DFT results

At the PW91 level, a sheet of BiGeS4Sb (biaxial strain ε_∥ = +1.6%) (remark: doubtful) shows a work function of 5.97 eV.
According to WC, C4VZr3 (Pm-3m) (biaxially strained by -2% in the (110) plane) has a density of states within about 0.2 eV of the Fermi level of 0.343 states/eV per atom.
At the DFT (PBEsol) level, FeS4Ta (P-6m2) shows a calculated band gap of 0.00 eV.
According to DFT (PBEsol), CdMgS4Zn2 (Amm2) has a density of 3.650 g/cm³, a mean distance to the nearest neighbour of 2.361 Å, a lattice constant a of 3.936 Å, a lattice constant b of 9.358 Å, a lattice constant c of 9.776 Å and a mean distance from the S site to its 4 nearest neighbours of 2.410 Å.
At the MS2 level, CHfNZr (P4/mmm) shows a density of states within about 0.2 eV of the Fermi level of 0.225 states/eV per atom and a mean Fermi velocity of 8.899 10⁵ m/s.
According to rSCAN, Pt5Y (P6/mmm) has a density of states within about 0.2 eV of the Fermi level of 0.679 states/eV per atom.
At the MACE-MPA-0 (machine-learned potential) level, In2GaAlO6 (P-6m2) (-0.5% biaxial strain in the (0001) plane) shows a volume of 11.6 Å³ per atom.
According to DFT (PBE), CO2 (carbon dioxide) (C2221) has a lowest optical phonon at the zone centre (negative if imaginary) of -119.7 cm⁻¹.
According to PET-OMAD-S (machine-learned potential), BInN2 (I-42d) has a shear modulus (Hill average) of 120.5 GPa, a Young's modulus (Hill average) of 305.9 GPa, an elastic constant C11 of 409.2 GPa, an elastic constant C12 of 132.2 GPa, an elastic constant C13 of 181.2 GPa and an elastic constant C33 of 237.9 GPa.
According to PBE+D3(BJ), ZrTiS4 (P-3m1) (-2.4% biaxial strain in the (0001) plane) has a volume of 19.1 Å³ per atom.
At the DFT (r2SCAN) level, marcasite-type As2Os shows a bulk modulus of 181 GPa.
According to DFT (r2SCAN), zinc-blende silicon carbide has a mean electronic relative permittivity of 6.522, a long-wavelength refractive index (mean over directions) of 2.554 and a birefringence (extraordinary less ordinary index) of 0.000. In the lab, SiC (F-43m) shows an electronic permittivity of 6.52 and a refractive index of 2.647 (β, at 589 nm). In the lab, SiC (phase not stated) shows a size of the birefringence of 0.043 (single crystal, at 589 nm).
At the DFT (PBE) level, MoN2Ru (R-3m) shows a density of 9.392 g/cm³, a mean distance to the nearest neighbour of 2.151 Å, a lattice constant a of 3.195 Å, a lattice constant c of 13.51 Å and a mean distance from the Ru site to its 6 nearest neighbours of 2.140 Å.
At the PET-OMat-S (machine-learned potential) level, Ca5O6Zn (P2/m) shows a volume of 13.5 Å³ per atom.
According to DFT (PBEsol), TaVNb2O10 (Cm) (at 2.5 GPa) has a hole mass (harmonic mean over directions) of 2.245 m_e.
At the DFT (PBEsol) level, Ge2SeSn4Te5 (P3m1) (biaxially strained by +1.5% in the (0001) plane) shows a volume of 29.1 Å³ per atom.
According to DFT (LDA), CdZnS2 (P-4m2) (+2% uniaxial strain along [110]) has a volume of 21.3 Å³ per atom.
According to DFT (PBE), Cu2OSe (P-4m2) (biaxially strained by -1.6% in the (001) plane) has a strain normal to the (001) plane of 1.371 %.
According to HSE06@PBE, BH2O3RbZn2 (R32) has a calculated band gap of 5.58 eV.
According to DFT (r2SCAN), MgTe (P63mc) has a hole mass (harmonic mean over directions) of 0.514 m_e.
At the DFT (PBEsol) level, Cu2SnS3 (dicopper tin trisulfide) (Cm) shows a volume of 19.6 Å³ per atom. When Cu2SnS3 (Cc) is measured, the volume is 20.11 Å³/atom (diffraction).
At the SevenNet-l3i5 (machine-learned potential) level, Ge2IrNiPd2 (P-4m2) shows a formation energy of -0.39 eV per atom.
At the DFT (r2SCAN) level, a sheet of GeSb2SeTe3 (biaxial strain ε_∥ = -1.2%) (remark: doubtful) shows an electron affinity of 4.35 eV.
At the PBE+D4 level, SbSBr (Pnma) (+0.75% biaxial strain in the (001) plane) shows a calculated smallest direct gap of 1.781 eV. Experiment gives unstrained SbSBr (Pnma) an optical gap of 2.2 eV (approximate, light absorption).
At the DFT (PBEsol) level, IrRu (P4/mmm) (sheared by +1.5% between the [001] and [110] axes) shows a lowest optical phonon at the zone centre (negative if imaginary) of 149.8 cm⁻¹.
According to DFT (PBE), ordered W0.5Mo0.5B2 (P-6m2) has a density of states within about 0.4 eV of the Fermi level of 0.276 states/eV per atom.
According to PBEsol+D3, As3GaIn2 (I-4m2) has a volume of 26.2 Å³ per atom.
According to non-SCC DFTB (tight binding), SiO2 (P6222) (+1.5% biaxial strain in the (10-10) plane, other dimensions held) has an energy relative to the unstrained cell of 6.123 meV/atom and a mean in-plane stress, positive in tension of 4.897 GPa.
According to TPSS, AuInSeTe (R3m) has a density of states within about 0.2 eV of the Fermi level of 0.129 states/eV per atom.
At the GFN1-xTB (tight binding) level, As2In5P2Sb (I-4m2) shows a lowest optical phonon at the zone centre (negative if imaginary) of -28.35 cm⁻¹.
According to rev-vdW-DF2, CdCl2 (cadmium chloride) (R-3m) (sheared by +3% between the [1-100] and [0001] axes) has an energy relative to the unstrained cell of 0.458 meV/atom and a shear stress of 0.178 GPa.
According to DFT (PBE), B1 rubidium chloride (remark: without LO-TO splitting) has a highest zone-center phonon of 102 cm⁻¹. Experimentally, RbCl (Fm-3m) has a highest zone-centre phonon of 118 cm⁻¹ (film, far-infrared transmission).